| crystal | space group | system | method | remark | result | lab value |
|---|---|---|---|---|---|---|
| ordered Ta0.5Nb0.5N | Pmm2, #25 | - | optB88-vdW | - | cell volume per atom 11.0 Å³ per atom | - |
| InB5P6 | Amm2, #38 | - | PBE | - | D(E) averaged from about 0.4 eV below to about 0.4 eV above EF 0.086 states/eV per atom | - |
| scandium orthotantalate | Cmmm, #65 | - | SevenNet-l3i5 (machine-learned potential) | - | heat of formation -3.15 eV per atom | - |
| Hf3Si3N8 | P-6 | - | PBE0 | - | calculated smallest valence-to-conduction band gap at the same k-point 4.180 eV | - |
| silicon(IV) oxide | I41/amd, #141 | external pressure of 4 GPa | non-SCC DFTB (tight binding) | - | cell volume per atom 8.1 Å³ per atom | SiO2 (P3121) at ambient pressure: volume 12.56 Å³/atom (diffraction) |
| In2PAs | Pm | -0.5% biaxial strain in the (001) plane | PBE | doubtful: the gap is so narrow that the bands may be crossed or inverted | calculated bandgap 0.13 eV | - |
| ordered AlAs0.5Sb0.5 | P-4m2, #115 | - | PBE+D3(BJ) | - | cell volume per atom 25.8 Å³ per atom | - |
| lithium lead triiodide | Pm-3m, #221 | - | LDA | - | heat of formation -0.86 eV per atom | - |
| La2ScAlO6 | P4/mmm, #123 | external pressure of 3 GPa | LDA | - | lattice parameter along the a axis 3.878 Å; lattice parameter c 7.629 Å; theoretical density 6.452 g/cc; nearest-neighbor distance averaged over all atoms 2.043 Å; smallest first-neighbour distance of aluminum 1.793 Å; longest Al bond length in the first coordination shell 1.939 Å | - |
| NaCl-type lanthanum monophosphide | - | (001) biaxial strain, ε∥ = +2.4%, ε⊥ = 0 | PBE | - | calculated bandgap 0.00 eV | - |
| Zr2HfO6 | P-3m1, #164 | external pressure of 5 GPa | AM05 | - | hole effective mass (harmonic mean over directions) 0.706 m_e | - |
| InGaNAs | Pm, #6 | uniaxially strained by +1% along [010], zero transverse strain | r2SCAN+rVV10 | - | D(E) averaged from about 0.2 eV below to about 0.2 eV above EF 0.084 states/eV per atom | - |